Simulation summary

## Mg2PtGaO6 [R3]
r²SCAN-L results
density of states within about 0.4 eV of the Fermi level: 0.468 states/eV per atom

## NbSiSb [P4/nmm]
PBEsol results
density of states within about 0.2 eV of the Fermi level: 0.180 states/eV per atom
shear modulus (Hill average): 109.1 GPa
Young's modulus (Hill average): 262.5 GPa
elastic constant C11: 266.4 GPa
elastic constant C12: 93.36 GPa
elastic constant C13: 82.18 GPa

## rock-salt BaO [Fm-3m]
PET-MAD-S 1.6 (machine-learned potential) results
volume: 21.3 Å³ per atom

## Cs2RbKS2 [P-4m2]
r2SCAN results
mean electronic relative permittivity: 3.119
long-wavelength refractive index (mean over directions): 1.766
birefringence (extraordinary less ordinary index): 0.000

## RuIr [P4/nmm], using the RuNi cell parameters
revTPSS results
density of states within about 0.2 eV of the Fermi level: 0.736 states/eV per atom
mean Fermi velocity: 7.416 10⁵ m/s

## BaCuSbSe3 [P21/m]
PET-MAD-S 1.6 (machine-learned potential) results
remark: without LO-TO splitting
highest zone-center phonon frequency: 183 cm⁻¹

## Cs2RbIrH6 [Fm-3m]
RPA@r²SCAN results
formation energy: -0.38 eV per atom

## Ga3Al4Sb7 [R3m]
r2SCAN results
formation energy: -0.25 eV per atom

## AlCu [Cm]
HSE06 results
density of states within about 0.2 eV of the Fermi level: 0.171 states/eV per atom

## BeO [P42/mnm], under uniaxial strain of +1.5% in the [100] direction
HSE06+BSE results
binding energy of the lowest direct exciton: 0.738 eV
energy of the lowest bright exciton: 8.445 eV
refractive index at 589 nm with excitons: 1.754
lab value: unstrained BeO (hexagonal, P63mc): refractive index = 1.72 (at 589 nm); unstrained BeO (wurtzite, P63mc): exciton binding energy = 175 meV

## Al4PAs2Sb [P-4m2], using the Ga4PAs2Sb cell parameters
r2SCAN results
remark: without LO-TO splitting
highest zone-center phonon frequency: 423 cm⁻¹

## BaSrLa4Zn2O10 [I422]
PBEsol results
mean electron effective mass: 0.85 electron masses

## CaSnF6 [C2/m]
PBEsol results
volume: 18.7 Å³ per atom

## Ti3BC3 [P4/mmm]
HSE06 results
volume: 9.8 Å³ per atom

## Ta4NiIr7 [C2/m], -1% isotropic strain within the (001) plane
PBEsol results
remark: without LO-TO splitting
highest zone-center phonon frequency: 216 cm⁻¹

## BaAg2GeSSe3 [P1], under uniaxial strain of -2% in the [100] direction
r2SCAN results
energy relative to the unstrained cell: 1.377 meV/atom
uniaxial stress, positive in tension: -0.830 GPa

## Sc2FePd [P4/mmm]
HISS results
lowest optical phonon at the zone centre (negative if imaginary): 148.6 cm⁻¹

## NiCoO2 [R-3m]
LDA results
remark: without LO-TO splitting
highest zone-center phonon frequency: 754 cm⁻¹

## HfNb2TiN2 [Pm]
PBEsol results
resistivity at 300 K: 42.6 μΩ cm

## BiAuOSe [Cmme]
HSE03 results
calculated smallest direct gap: 0.826 eV

## C [Fd-3m], +2.4% uniaxial strain along [111]
LDA results
lowest optical phonon at the zone centre (negative if imaginary): 1247 cm⁻¹
mean electronic relative permittivity: 5.811
long-wavelength refractive index (mean over directions): 2.411
birefringence (extraordinary less ordinary index): 0.063
lab value: unstrained C (diamond, Fd-3m): electronic permittivity = 5.7 (square of refractive index), refractive index = 2.41 (average index); unstrained C (graphite, P63/mmc): size of the birefringence = 0.5 (single crystal)

## 3R-AgAlO2, 1.5 GPa
PBEsol results
volume: 10.9 Å³ per atom
lab value: AgAlO2 (P63/mmc) at ambient pressure: volume = 11.09 Å³/atom (diffraction)

## TiW2O8 [C2/m]
rVV10 results
bulk modulus: 33 GPa

## Hf4AlN2Te [P-6m2]
PBEsol results
lowest optical phonon at the zone centre (negative if imaginary): 60.14 cm⁻¹
resistivity from phonons at 300 K (in the basal plane): 24.50 μΩ cm
resistivity from phonons at 300 K (along c): 76.49 μΩ cm
electron-phonon coupling constant λ: 0.404
electrons' mean free path at 300 K: 5.807 nm

## Ag2CdSiSSe3 [Cm], -1% isotropic strain within the (001) plane
HSE06 results
longest distance from Ag to its first shell of neighbours: 2.668 Å
strain normal to the (001) plane: 1.271 %

## TiZrSn2P2 [P4mm]
PBEsol results
formation energy: -0.45 eV per atom

## Mg5ZnTe6 [P-31m], under uniaxial strain of +2% in the [0001] direction
HSE06 results
lowest optical phonon at the zone centre (negative if imaginary): 40.89 cm⁻¹

## CaC2-II [C2/c]
PBEsol results
calculated smallest direct gap: 2.414 eV

## HgP2 [Pna21]
evGW@r²SCAN results
calculated band gap: 1.89 eV

## β-Cu2HgI4 [I-42m], under uniaxial strain of +1.5% in the [001] direction
r2SCAN results
volume: 33.6 Å³ per atom
lab value: unstrained Cu2HgI4 (I-42m): volume = 32.45 Å³/atom (diffraction)

## MgCu2Sn2 [C2/m]
rVV10 results
density of states within about 0.2 eV of the Fermi level: 0.324 states/eV per atom

## Li2AgCl3 [Immm]
PET-MAD-S 1.6 (machine-learned potential) results
formation energy: -1.52 eV per atom